1. C₂₈H₂₂O₂S₄ (space group P2₁/c), under an applied pressure of 1 GPa: LDA (remark: doubtful: the cell isn't fully relaxed) cell volume per atom 9.3 Å^3/atom [measured: C28H22O2S4 (P21/c) at ambient pressure: volume = 10.96 Å³/atom (173 K, diffraction)]
2. C15 TaCo2 (space group Fd-3m): PBEsol cell volume per atom 12.2 Å^3/atom [measured: volume = 12.59 Å³/atom (diffraction)]
3. In₂BN₃ (space group P3m1): r²SCAN cell volume per atom 12.4 Å^3/atom
4. Ga₄B₃As₇ (space group R3m): PBEsol cell volume per atom 18.7 Å^3/atom
5. Au₂CdTe₂ (space group P2₁/m): r²SCAN cell volume per atom 24.6 Å^3/atom
6. C15 LaNi₂: MACE-MPA-0 (machine-learned potential) cell volume per atom 16.6 Å^3/atom [measured: volume = 16.56 Å³/atom (diffraction)]
7. Na₂PtC₆N₆ (space group P-31m), (0001)-plane biaxial strain: +1%: PET-OMAD-S (machine-learned potential) cell volume per atom 17.5 Å^3/atom
8. C₂H₃AuClN (space group P2₁/m), under an applied pressure of 2 GPa: r2SCAN+D3(BJ)+SOC cell volume per atom 12.2 Å^3/atom
9. Bi₇SbSe₁₂ (space group Pm): rev-vdW-DF2 cell volume per atom 28.2 Å^3/atom
10. YRu₃AlSn (space group P6₃/mmc), (0001)-plane biaxial strain: +3.6%: MACE-MPA-0 (machine-learned potential) cell volume per atom 18.8 Å^3/atom
11. NbSi₃C₄ (space group R3m): SevenNet-l3i5 (machine-learned potential) cell volume per atom 11.4 Å^3/atom
12. AgAlTe2 (space group Amm2): PBEsol (remark: doubtful: it relaxed to a cell whose proportions differ from the given one's by over 8%) cell volume per atom 30.3 Å^3/atom [measured: AgAlTe2 (I-42d): volume = 29.31 Å³/atom (diffraction)]
13. InGa₄P₂Sb₃ (space group Imm2): PET-MAD-S 1.6 (machine-learned potential) cell volume per atom 26.1 Å^3/atom
14. Mo₄InAlC₂ (space group P-6m2): optB88-vdW cell volume per atom 14.1 Å^3/atom
15. Mo₃Se₄ (space group R-3): GFN1-xTB (tight binding) cell volume per atom 22.9 Å^3/atom [measured: volume = 21.06 Å³/atom (diffraction)]
16. Cu₂GeSe₃ (space group Cc), -0.5% uniaxial deformation along [100]: PBEsol cell volume per atom 21.2 Å^3/atom [measured: unstrained Cu2GeSe3 (Cc): volume = 21.48 Å³/atom (293 K, diffraction)]
17. Zr₂Cu₂GeSiSb₂ (space group P-4m2): HSE06 cell volume per atom 18.4 Å^3/atom
18. NaCd₂AlTe₄ (space group I-42m): HSE06 cell volume per atom 34.8 Å^3/atom
19. Cr₃Au₅ (space group Cmmm), under an applied pressure of 6 GPa: HSE06 (remark: not the ground state) cell volume per atom 16.6 Å^3/atom
20. Pd₂TeSeS₂ (space group P1), (001)-plane biaxial strain: -0.5%: PBEsol cell volume per atom 21.2 Å^3/atom
21. Sn₃As₄ (space group P-43m), under an applied pressure of 1 GPa: LDA cell volume per atom 25.6 Å^3/atom
22. MoCo₄Al₅ (space group P4/mmm): PET-OMat-S (machine-learned potential) cell volume per atom 12.3 Å^3/atom
23. Y2CoNi (space group P4/mmm): HSE06 cell volume per atom 20.3 Å^3/atom
24. Ti₃Al₇ (space group C2/m): PBEsol cell volume per atom 15.6 Å^3/atom